Simulation summary

orthorhombic ZnGeN2 (Pna21) | DFT-HSE06 | E_f -0.26 eV/atom
Sr5Cr5O14 (No. 166) | r2SCAN+U | E_f -2.68 eV/atom
MgZrF6 (Fm-3m) | DFT-r2SCAN | E_f -3.99 eV/atom
germanium(IV) sulfide (No. 72) | HSE06+D3 | E_f -0.36 eV/atom; vs experiment: GeS2 (P21/c): formation enthalpy = -125 kJ/mol (at 298 K, by fluorine bomb calorimetry)